{"compound": "TeOSe", "space_group": "P21/m", "method": "optB88-vdW", "computed widest gap near the Fermi level [eV]": 1.246, "computed gap between filled and empty levels [eV]": 1.246}
{"compound": "Ac3O4I", "space_group": "P4/mmm", "method": "hybrid DFT (HSE06)", "computed widest gap near the Fermi level [eV]": 3.857, "computed gap between filled and empty levels [eV]": 3.857}
{"compound": "CdZn7S6Te2", "space_group": "Cm", "system": "neutral S vacancy (site 4 of 4), 32-atom cell", "method": "r2SCAN50+SOC", "computed widest gap near the Fermi level [eV]": 4.417, "computed gap between filled and empty levels [eV]": 4.417}
{"compound": "Li2CrO2F", "space_group": "No. 164", "system": "substitutional cobalt impurity at the lithium site (CoLi), 1-in-8 replacement", "method": "hybrid DFT (HSE06)", "remark": "not the ground state", "computed widest gap near the Fermi level [eV]": 2.425, "computed gap between filled and empty levels [eV]": 2.425, "net spin moment of the cell [μB]": 14, "largest spin moment on one atom [μB]": 2.603}
{"compound": "FrHO", "space_group": "No. 36", "method": "hybrid DFT (HSE06)", "computed widest gap near the Fermi level [eV]": 4.311, "computed gap between filled and empty levels [eV]": 4.311}
{"compound": "Ga5AlNP5", "space_group": "No. 6", "method": "RS-DDH", "computed widest gap near the Fermi level [eV]": 0.956, "computed gap between filled and empty levels [eV]": 0.956}
{"compound": "TiBi2FeO6", "space_group": "No. 146", "system": "neutral vacancy on the bismuth sublattice (VBi) (site 1 of 2), 30 atoms per supercell", "method": "hybrid DFT (HSE06)", "remark": "doubtful", "computed widest gap near the Fermi level [eV]": 3.045, "computed gap between filled and empty levels [eV]": 3.045}
{"compound": "FrAuSe", "space_group": "No. 63", "method": "revPBE0", "computed widest gap near the Fermi level [eV]": 3.208, "computed gap between filled and empty levels [eV]": 3.208}
{"compound": "Ca2MgS3", "space_group": "No. 164", "system": "substitutional zinc impurity at the magnesium site (ZnMg), 1-in-4 replacement", "method": "hybrid DFT (HSE06)", "computed widest gap near the Fermi level [eV]": 3.571, "computed gap between filled and empty levels [eV]": 3.571}
{"compound": "YNbO4", "space_group": "No. 13", "system": "substitutional zirconium impurity at the niobium site (ZrNb), 1-in-4 replacement", "method": "OFR2", "computed widest gap near the Fermi level [eV]": 3.387, "computed gap between filled and empty levels [eV]": 0.025, "measured": "undoped YNbO4 (monoclinic fergusonite, C2/c): band gap 4.56 eV (powder, 300 K, diffuse reflectance)"}
{"compound": "SrGaF5", "space_group": "No. 15", "system": "substitutional oxygen impurity at the fluorine site (OF) (site 3 of 3), 1-in-20 replacement", "method": "hybrid DFT (HSE06)", "remark": "doubtful", "computed widest gap near the Fermi level [eV]": 3.841}
{"compound": "BaCaMnTe3", "space_group": "No. 63", "method": "hybrid DFT (HSE06)", "remark": "not the ground state", "computed widest gap near the Fermi level [eV]": 1.645, "computed gap between filled and empty levels [eV]": 1.645, "largest spin moment on one atom [μB]": 4.579}
{"compound": "Mg3MnO4", "space_group": "Pmmm", "method": "DFT (r2SCAN)", "computed widest gap near the Fermi level [eV]": 2.538, "computed gap between filled and empty levels [eV]": 2.538}
{"compound": "La2PbCl2", "space_group": "No. 164", "system": "neutral vacancy on the lead sublattice (VPb), 30 atoms per supercell", "method": "HSE06+D3(BJ)", "remark": "doubtful: the moment doesn't fit the electron count, so bands are partly filled on this k-mesh", "computed widest gap near the Fermi level [eV]": 0.451, "computed gap between filled and empty levels [eV]": 0.000, "net spin moment of the cell [μB]": 0.500, "largest spin moment on one atom [μB]": 0.037}
{"compound": "KNaSn2Cl6", "space_group": "No. 146", "system": "neutral antisite potassium on the tin sublattice (KSn) (6-fold site), 30 atoms per supercell", "method": "hybrid DFT (HSE06)", "computed widest gap near the Fermi level [eV]": 2.612, "computed gap between filled and empty levels [eV]": 0.000}
{"compound": "In3Ga3AlAs7", "space_group": "No. 1", "method": "HISS", "computed widest gap near the Fermi level [eV]": 1.257, "computed gap between filled and empty levels [eV]": 1.257}
{"compound": "CsNa2P", "space_group": "No. 59", "method": "DSH", "computed widest gap near the Fermi level [eV]": 1.326, "computed gap between filled and empty levels [eV]": 1.326}
{"compound": "In2Ga3Al2Sb7", "space_group": "Imm2", "system": "neutral Al-on-Sb antisite (site 5 of 7), 28-atom cell", "method": "hybrid DFT (HSE06)", "remark": "doubtful: the moment doesn't fit the electron count, so bands are partly filled on this k-mesh", "computed widest gap near the Fermi level [eV]": 0.357, "computed gap between filled and empty levels [eV]": 0.000, "net spin moment of the cell [μB]": 0.750, "largest spin moment on one atom [μB]": 0.137}
{"compound": "Ra2LuSbO6", "space_group": "No. 225", "method": "DFT (r2SCAN)", "computed widest gap near the Fermi level [eV]": 4.004, "computed gap between filled and empty levels [eV]": 4.004}
{"compound": "SnGe4SiN8", "space_group": "I-4", "system": "Al substituting for Ge, 1 in 8", "method": "DFT (r2SCAN)", "computed widest gap near the Fermi level [eV]": 2.133, "computed gap between filled and empty levels [eV]": 0.000}
{"compound": "SrPb2O2Cl2", "space_group": "No. 12", "method": "rev-vdW-DF2", "computed widest gap near the Fermi level [eV]": 2.378, "computed gap between filled and empty levels [eV]": 2.378}
{"compound": "Mg6CdZnO8", "space_group": "No. 65", "system": "substitutional calcium impurity at the magnesium site (CaMg) (site 2 of 2), 1-in-12 replacement", "method": "DFT-LDA", "computed widest gap near the Fermi level [eV]": 1.683, "computed gap between filled and empty levels [eV]": 1.683}
{"compound": "Ba2ZnNAs", "space_group": "P21/m", "method": "DFT (r2SCAN)", "computed widest gap near the Fermi level [eV]": 0.914, "computed gap between filled and empty levels [eV]": 0.914}
{"compound": "BiTaO4", "space_group": "P-1", "method": "hybrid DFT (HSE06)", "computed widest gap near the Fermi level [eV]": 4.080, "computed gap between filled and empty levels [eV]": 4.080, "measured": "band gap 3.06 eV (powder, UV-vis diffuse reflectance)"}